DFT results

HISS gives ordered Hg$_{0.4}$Zn$_{0.6}$S$_{0.2}$Se$_{0.8}$ [#160] (constrained to the Cd$_{2}$Zn$_{3}$SSe$_{4}$ lattice) a computed energy band gap of 1.31 eV. HSE06 hybrid DFT gives C40 VSi$_{2}$ (biaxial ε$_{∥}$ = +1%, (11-20) plane) a mean atomic volume of 12.6 Å³ per atom. Measurements on unstrained VSi2 (P6422) find a volume of 12.82 Å³/atom (diffraction). PET-OMAD-S (machine-learned potential) predicts that ordered In$_{0.2}$Al$_{0.8}$P [#160] has a Hill shear modulus of 39.02 GPa, a VRH Young's modulus of 100.4 GPa, an elastic stiffness coefficient c$_{11}$ of 137.9 GPa, an elastic stiffness coefficient c$_{12}$ of 52.57 GPa, an elastic stiffness coefficient c$_{13}$ of 43.82 GPa and an elastic stiffness coefficient c$_{33}$ of 151.0 GPa. DFT (PBEsol) predicts that ordered Cs$_{0.25}$Rb$_{0.75}$HSe [#1] has an average electron effective mass of 0.33 m₀. r2SCAN meta-GGA predicts that Ba2Al3GaO8 [P1] has an average electron effective mass of 0.45 m₀. DFT (PBEsol) gives Sr$_{2}$Fe$_{2}$OSe$_{2}$F$_{2}$ [#139] (at 4 GPa) a total magnetic moment per atom of 0.75 μB/atom. HSE06 hybrid DFT predicts that Rb$_{2}$AgTlI$_{4}$ [#10] has a lowest optical-branch frequency at the BZ center (negative for an imaginary mode) of -38.55 cm-1. PBEsol+SOC predicts that FePt$_{2}$Hg [#123] has a computed energy band gap of 0.00 eV.